First-principles data

GFN1-xTB (tight binding) predicts that wurtzite GeC (space group P63mc) has a volume of 12.4 Å3/atom.
PBEsol+D3 predicts that a nanosheet of Janus SnSSe (space group P3m1) (4 layers thick) has a calculated minimum direct band gap of 0.880 eV.
DFT-PBEsol gives rhombohedral ScGaBiAlO₆ (space group R3) a conduction-band effective mass of 0.74 mₑ.
LAK gives the Sb_Mg defect (next to 3 S and 1 Se) in rhombohedral ordered MgS₀.₅Se₀.₅ (space group R3m) (1 of 14 replaced) (remark: doubtful: it includes the strain energy of another functional's geometry) a substitution energy E_sub of 4.26 eV.
DFT-PBEsol gives the (001) surface of rutile SnO2 (space group P42/mnm) (6.4 Å film) a mean NN distance of 1.983 Å, a film thickness measured between the outermost atomic centers of 5.104 Å and a minimum interatomic distance of 1.964 Å.
PET-OMat-S (machine-learned potential) gives hexagonal Ta₂NbC₃(101̄1) surface (space group P6̄2m) (10.0 Å thick) an E_surf of 2.20 J/m2.
PW91 predicts that rhombohedral ordered Hf₀.₅Zr₀.₅(101̄0) surface (space group R3̄m) (6.3 Å thick) has a work function of 3.72 eV.
DFT-PBEsol predicts that rhombohedral Al₂O₃(112̄0) surface (space group R3m) (4.5 Å thick) has an E_vac − E_VBM of 6.43 eV.
DFT-r2SCAN gives L11 NiCu(101̄0) surface (space group R3̄m) (5.7 Å thick) an E_surf of 2.28 J/m2.
DFT-PBE predicts that cubic VMo₃Co₄Si₄ (space group P4̄3m) (remark: doubtful) has a near-Fermi-level density of states (DOS, window half-width ≈ 0.4 eV) of 0.922 states/eV per atom and a near-EF spin polarization of 31.16 %.
DFT-r2SCAN predicts that monoclinic ordered AlTe₀.₃₇₅Se₀.₃₇₅S₀.₂₅ (space group Pm) has a hole eff. mass (directional harmonic avg.) of 0.338 mₑ.
PBEsol+D3(BJ) predicts that trigonal SnGe₂(101̄1) surface (space group P3̄m1) (film thickness: 3.4 Å, termination: H) has an electron affinity (EA) of 4.06 eV.
DFT (LDA) predicts that CsCl-type RuSi(110) surface (4.2 Å thick) (remark: doubtful) has a near-Fermi-level density of states (DOS, window half-width ≈ 0.2 eV) of 0.813 states/eV per atom.
PET-OMat-S (machine-learned potential) predicts that Ag5CuSn2 (space group Pmm2) has an E_f of 0.01 eV atom⁻¹.
DFT-r2SCAN predicts that the Ga_In defect (site 3 of 3) in trigonal ordered In₀.₅Al₀.₅N (space group P3m1) (1 of 9 replaced) has a lattice constant a of 3.296 Å, a c lattice constant of 16.19 Å, an avg. dopant–NN distance (4 neighbors) of 1.947 Å and a relative variation of the volume per atom of -1.876 %.
DFT-PBE predicts that half-Heusler LiZnAs has a maximum zone-centre phonon frequency ω_max of the modelled cell of 354.1 cm⁻¹.
DFT-r2SCAN gives the (10-11) surface of LiAg3 (space group P63/mmc) (10.1 Å film) a work function of 3.49 eV.
MACE-MPA-0 (machine-learned potential) predicts that orthorhombic Ta₂NbMoCo₁₂ (space group Imm2) has a volume of 12.1 Å3/atom.
HSE06@PBE gives cubic GaSb(110) surface (8.6 Å thick) a calculated minimum direct band gap of 1.596 eV. When bulk GaSb (ZnS type, F-43m) is measured, the band gap is 0.7 eV (298 K).
DFT-PBEsol predicts that tetragonal TaAl (space group P4/mmm) has a near-Fermi-level density of states (DOS, window half-width ≈ 0.4 eV) of 0.431 states/eV per atom.
r2SCAN+rVV10 gives rhombohedral ordered Hf₀.₅Ti₀.₅C (space group R3̄m) a near-Fermi-level density of states (DOS, window half-width ≈ 0.4 eV) of 0.135 states/eV per atom.
DFT-PBEsol gives L10 CoPt a volume of 12.9 Å3/atom. As measured, it has a volume of 13.34 Å³/atom (diffraction).
PET-OMat-S+D3(BJ) (machine-learned potential) predicts that Cu3TaTe2Se2 (space group Cmm2) has an energy of mixing ΔE_mix (reference states: Cu₃TaTe₄ and Cu₃TaSe₄, both in space group P4̄3m) of -0.470 meV atom⁻¹.
SCAN predicts that N substituting for O (site 2 of 8) in CdZnO2 (space group P3m1) (12.5% N) (remark: doubtful: the moment doesn't fit the electron count, so bands are partly filled on this k-mesh) has a calculated gap between the highest occupied and lowest unoccupied levels of 0.000 eV.
WC predicts that the neutral V_K defect in tetragonal KNiPS₄ (space group P4₂/mnm) (28-site supercell, all Δμ = 0 relative to the elemental phases) (remark: doubtful: it includes the strain energy of another functional's geometry) has a defect formation energy of 3.29 eV.
DFT-PBEsol gives tetragonal Fe₃Co₂Ni (space group P4/mmm) a lattice constant a of 2.848 Å, a c lattice constant of 8.218 Å, a crystal density of 8.574 g/cm^3, a mean NN distance of 2.431 Å and a minimum interatomic distance of 2.426 Å.
DFT-HSE06 predicts that a neutral Sn-on-I antisite in Cs2SnI6 (space group Fm-3m) (36-atom cell) has a maximum site-projected spin moment of 0.115 μB.
DFT-PBEsol predicts that a nanosheet of monoclinic TaSnTe₄ (space group P2/m) (2 layers thick) has a near-Fermi-level density of states (DOS, window half-width ≈ 0.2 eV) of 0.351 states/eV per atom.
DFT-r2SCAN gives tetragonal RuIrGeSi(110) surface (space group P4mm) (4.1 Å thick) an E_surf of 1.51 J/m2.
DFT-PBEsol predicts that orthorhombic Ti₂N₂O(010) surface (space group Cmc2₁) (12.0 Å thick) has an E_surf of 1.42 J/m2.
DFT-PBE gives the neutral Cuᵢ defect in trigonal PtCuAl₃ (space group P3̄m1) (periodic cell with 30 atoms) a largest host-atom relaxation distance of 0.069 Å.
DFT-r2SCAN predicts that orthorhombic Mg₃Se₂S (space group Cmc2₁) has a hole eff. mass (directional harmonic avg.) of 0.685 mₑ.